Simulation summary

formula  symmetry  system  experiment  theory  calculated smallest direct gap [eV]
Cd3SeTe2  I-4m2  -  -  HSE06@PBE  1.327
ordered In0.4Ga0.6As  I-4m2  (100) facet, 8.2 Å thick  In0.4Ga0.6As (alloy, F-43m): band gap 0.9 eV (polycrystal, direct, n-type, extrapolated to 0 K, optical absorption)  GGA-PBEsol  0.912
AlInCTe  R3m  (11-20) facet, 3.6 Å thick  -  GGA-PBE  1.032
CuPt-ordered Al0.5Ga0.5As  -  (11-20) facet, 10.2 Å thick  -  HSE06@PBE  1.661
AlAuSe2  Pmn21  atomically thin sheet, 1L  -  LDA  0.839
GaTe  R3m  atomically thin sheet, 1L  GaTe (P63/mmc): smallest direct gap 1.45 eV (film, optical transmission)  PBE+D3(BJ)  1.947
rutile TiO2  P42/mnm  (100) surface, 13.9 Å film  bulk TiO2 (rutile, P42/mnm): smallest direct gap 3.2 eV  r²SCAN  2.572
InN  -  (11-20) film, about 7 Å thick, with Ga for the outermost In  -  HSE06@PBE  1.879
SiSe2  I-42d  (110) facet, 8.0 Å thick  -  PBE+D3  1.825
Y2ScInN4  C2/m  (010) surface, 5.0 Å film  -  r2SCAN+D3(BJ)-ATM  0.405
MgZnO2  Pmc21  -  MgZnO2 (alloy, P63mc): band gap 4.5 eV (film)  revPBE+D3(BJ)  2.180
ZrSiC2  P63mc  -  -  GGA-PBEsol  0.832
ordered Sc0.5In0.25Al0.25N  C2/m  (010) facet, 7.9 Å thick  -  GGA-PBE  0.674
diamond-cubic Ge  -  (110) facet, 4.0 Å slab, dangling bonds saturated with H  -  GGA-PBE  2.048
ordered Cs0.5Rb0.5Cl0.5I0.5  R3m  -  -  GGA-PBE  3.806
ordered MoS1.5Se0.5  C2/m  atomically thin sheet, 2-layer  -  PBE0@PBE  2.645